Within DFT-r2SCAN, FePd15Cu4 (P4/mmm) is found to have a heat of formation of -0.08 eV atom⁻¹.

Experiment gives AlAs (F-43m) an ionisation energy of 6 eV and an electron affinity of 3.5 eV (300 K). Within band alignment in G0W0 (on r²SCAN's bands), AlAs(110) surface is found to have a G0W0 ionization potential of 6.36 eV and a one-shot GW electron affinity at the most stable facet of 3.92 eV.

Within r²SCAN+rVV10, orthorhombic ZnSc<sub>6</sub>Te<sub>2</sub> (Pnma, no. 62) is found to have a mean atomic volume of 23.0 Å^3/atom.

Within r²SCAN+U, Ba8Mn8O23 (Amm2) is found to have a bulk modulus B<sub>0</sub> of 99 GPa.

Within r²SCAN+D4, orthorhombic Bi<sub>3</sub>Ag(010) surface (Imm2, no. 44) is found to have a specific surface energy of 0.36 J m-2.

Within r²SCAN+rVV10, rhombohedral ZnPd<sub>4</sub> (R-3m, no. 166) is found to have a modulus of rigidity of 62 GPa and an elastic modulus of 167 GPa.

Within DFT-r2SCAN, tetragonal Cr<sub>2</sub>W (I4/mmm, no. 139) is found to have a modulus of rigidity of 121 GPa and an elastic modulus of 298 GPa.

Within r²SCAN+rVV10, cubic In<sub>4</sub>Er<sub>3</sub>Li (Im-3m, no. 229) (remark: 4f moments left out) is found to have a total magnetic moment per atom of 0.00 μB/atom.

Within r²SCANh, tetragonal Ti<sub>15</sub>Sr<sub>8</sub>Ba<sub>8</sub>GeO<sub>48</sub> (I4mm, no. 107) is found to have a heat of formation of -3.39 eV atom⁻¹.

tetragonal Al<sub>2</sub>Au<sub>2</sub>Tb(112) surface (P4/nmm, no. 129) was studied in DFT-r2SCAN, where its specific surface energy equals 1.24 J m-2.

Measurements on MoPb2O5 (C2/m) find a band gap of 4.25 eV (single crystal, optical absorption edge). Within DFT-HSE06, lanarkite-type MoPb<sub>2</sub>O<sub>5</sub> is found to have a calculated VBM–CBM gap of 3.61 eV.

Within DFT-r2SCAN, Cr4SiS8 (F-43m) is found to have a modulus of rigidity of 38 GPa and an elastic modulus of 96 GPa.

As measured, GaCuO2 (rhombohedral delafossite, R-3m) has a highest zone-centre phonon of 729 cm⁻¹ (Raman spectroscopy). wurtzite-derived β-GaCuO<sub>2</sub> was studied in a learned potential, harmonic, on a structure that the potential relaxed and DFT didn't, where its minimum optical mode frequency at Γ from a machine-learning force field (MLFF, imaginary modes negative) equals 37 cm-1, its ω<sub>max</sub>(Γ) (MLIP, no LO-TO splitting) equals 747 cm-1, its lowest vibrational wavenumber among modes that double the unit cell (machine-learned force field, negative when imaginary) equals 22 cm-1, its largest imaginary phonon frequency from a machine-learning potential (given as negative, 0 if none) equals 0 cm-1, its highest phonon frequency from a machine-learned interatomic potential equals 757 cm-1 and its average phonon frequency from a machine-learning interatomic potential equals 323 cm-1.

monoclinic NbHf<sub>5</sub>C<sub>6</sub> (C2/m, no. 12) was studied in DFT-r2SCAN, where its heat of formation equals -1.03 eV atom⁻¹.

Within DFT-r2SCAN, hexagonal ZnYGe (P6<sub>3</sub>/mmc, no. 194) is found to have an elongation of the crystal's equilibrium form of 1, a flatness of the equilibrium crystal shape of 1.08, a ⟨γ⟩_Wulff of 1.24 J m-2, an E<sub>form</sub> (5 nm NP) of -0.576 eV atom⁻¹, a Wadell sphericity of the Wulff polyhedron of 0.94 and a relative area of the {0001} form in the equilibrium morphology of 1.4 %.

A dilute Li impurity in orthorhombic Ir<sub>2</sub>Co (Immm, no. 71) was studied in DFT-r2SCAN, where its solution energy of Li equals -0.15 eV, its enthalpy of solution of Li at saturation equals 0.64 eV and its ΔV per Li atom equals -0.3 Å3.